Calculated properties

According to DFT-HSE06, the (001) facet of α-gadolinium sesquisulfide (15.1 Å slab) has a largest spin moment on one atom of 7.020 μB. According to DFT-HSE06, a neutral missing Mo atom (Va_Mo) (site 2 of 2) in Mo3VSe8 in P-6m2 (36-atom supercell) has a largest spin moment on one atom of 1.284 μB. According to HISS, AgMnSnSe4 in Imma has a largest spin moment on one atom of 4.045 μB. At the HSE06+D3(BJ) level, PVS4 in C2/m shows a largest spin moment on one atom of 1.753 μB. According to r2SCAN+rVV10, a 2D form of MnS6F2 in C2/m (layer count 2) (remark: not the ground state) has a largest spin moment on one atom of 4.364 μB. At the DFT (LDA) level, Cu4CoSi2S7 in C2 (remark: not the ground state) shows a largest spin moment on one atom of 1.942 μB. According to SCAN+rVV10, FeF2 in Pa-3 has a largest spin moment on one atom of 3.727 μB. As measured, FeF2 (rutile, P42/mnm) has an ordered moment of 3.93 μB (single crystal, for Fe, high-energy nonresonant magnetic x-ray diffraction). According to DFT-r2SCAN, a neutral missing Au atom (V_Au) in Rb2CuAuCl6 in I4/mmm (40-atom supercell) has a largest spin moment on one atom of 0.431 μB. At the DFT-PBEsol level, Na2SVO4F3 in P-1 shows a largest spin moment on one atom of 1.609 μB. According to BEEF-vdW, the (100) facet of Co3Al2B2 in Cmmm (5.8 Å slab) has a largest spin moment on one atom of 1.317 μB. According to DFT-HSE06, the (110) facet of FePd2Cu in P4/mmm (7.7 Å slab) has a largest spin moment on one atom of 3.550 μB. At the DFT-r2SCAN level, ScZnCrO4 in Imma shows a largest spin moment on one atom of 2.544 μB. At the DFT-r2SCAN level, La3CrAlS7 in P63 shows a largest spin moment on one atom of 3.550 μB. According to r2SCAN+D3(BJ), 2H-VSe2 in P63/mmc has a largest spin moment on one atom of 1.102 μB. At the r2SCAN+rVV10 level, SrAgCrTe3 in P21/m shows a largest spin moment on one atom of 3.387 μB. At the DFT-PBEsol level, potassium chromium disulfide in P-3m1 shows a largest spin moment on one atom of 2.737 μB. Experiment gives KCrS2 (R-3m) an ordered moment of 3.04 μB (powder, for Cr, neutron diffraction).